Computed values

Zr$_{2}$N (I4$_{1}$/amd, no. 141) by HSE06 → average volume per atom 16.2 Å³/atom
Mo3CuAl2 (P2/m) by r2SCAN → average volume per atom 14.6 Å³/atom
SrInO$_{6}$I (P312, no. 149) by HSE06 → average volume per atom 14.8 Å³/atom
Zr$_{2}$AgCu (P4mm, no. 99) by r2SCAN → average volume per atom 18.7 Å³/atom
rocksalt ZrO by HISS+SOC → average volume per atom 11.7 Å³/atom; vs expt.: volume 12.33 Å³/atom (diffraction)
LiInS$_{2}$ (I4/mcm, no. 140) by AM05 → average volume per atom 20.4 Å³/atom; vs expt.: LiInS2 (Pna21): volume 22.43 Å³/atom (diffraction)
Zn$_{3}$AgCu$_{2}$ (P4/mmm, no. 123) by SG4 → average volume per atom 13.3 Å³/atom
AlB$_{2}$ (P6/mmm, no. 191), -0.5% uniaxial strain along [0001] by HSE06 → average volume per atom 8.4 Å³/atom
B$_{2}$PSb (R3m, no. 160), +0.5% uniaxial strain along [0001] by PET-OMat-S+D3(BJ) (machine-learned potential) → average volume per atom 14.6 Å³/atom
LuBiO$_{4}$ (C2/c, no. 15) by r2SCAN → average volume per atom 12.7 Å³/atom
GdSiO (C2/m, no. 12), +1% uniaxial strain along [11-20] by MACE-MPA-0 (machine-learned potential) → average volume per atom 17.8 Å³/atom
Tl$_{2}$Ga$_{2}$Se$_{3}$Te (R3m, no. 160) by r²SCAN+D3(BJ)-ATM → average volume per atom 29.3 Å³/atom
CaMgGe (Pnma, no. 62) by PBEsol → average volume per atom 22.7 Å³/atom
Cs$_{3}$LaLu$_{2}$S$_{6}$ (Cm, no. 8) by r2SCAN → average volume per atom 29.5 Å³/atom
La$_{2}$Rh$_{3}$Pt (R$\bar{3}$m, no. 166) by MACE-MPA-0 (machine-learned potential) → average volume per atom 19.4 Å³/atom
TiMoS4 (Pm) by LDA → average volume per atom 16.9 Å³/atom
1T-HfSe$_{2}$ (P$\bar{3}$m1, no. 164) by LDA → average volume per atom 23.2 Å³/atom
CdHg$_{2}$Zn$_{2}$Te$_{5}$ (I$\bar{4}$m2, no. 119) by PBEsol → average volume per atom 31.7 Å³/atom
Te$_{2}$Se (R3m, no. 160), at 1.5 GPa by r²SCAN+D4 → average volume per atom 29.6 Å³/atom
MnSnN2 (I-42d) by HSE06 (remark: not the ground state) → average volume per atom 14.3 Å³/atom
CrSiTe3 (R-3), +0.8% uniaxial strain along [1-100] by PET-OMat-S+D3(BJ) (machine-learned potential) → average volume per atom 26.0 Å³/atom
PtPbSeTe (Pmn2$_{1}$, no. 31) by LDA → average volume per atom 24.5 Å³/atom
Si$_{4}$S$_{7}$O (P1, no. 1) by r2SCAN → average volume per atom 21.5 Å³/atom
Y$_{2}$Co$_{2}$SiGe (Imma, no. 74) by PET-OMat-S (machine-learned potential) → average volume per atom 17.8 Å³/atom
Zr$_{3}$AgZn$_{2}$ (P4/mmm, no. 123) by HSE06 → average volume per atom 19.1 Å³/atom
Mg$_{2}$Zn$_{3}$S$_{2}$Se$_{3}$ (R3m, no. 160) by r²SCAN50 → average volume per atom 22.6 Å³/atom
Mg$_{3}$CdTeS$_{3}$ (R3m, no. 160) by PBEsol → average volume per atom 25.4 Å³/atom
VCl$_{2}$ (C2/m, no. 12) by HSE06+D3(BJ) → average volume per atom 20.6 Å³/atom
Ti$_{2}$VRh$_{9}$ (P$\bar{3}$m1, no. 164) by MS-PBEl → average volume per atom 13.8 Å³/atom
ZrInSeS (R3m, no. 160) by HSE06 → average volume per atom 24.5 Å³/atom
Ni$_{5}$Ag (P4/mmm, no. 123) by EAM (force field) → average volume per atom 12.1 Å³/atom
Ni$_{3}$Sn$_{4}$ (C2/m, no. 12), at 5 GPa by PBEsol → average volume per atom 16.8 Å³/atom; vs expt.: Ni3Sn4 (C2/m) at ambient pressure: volume 17.86 Å³/atom (diffraction)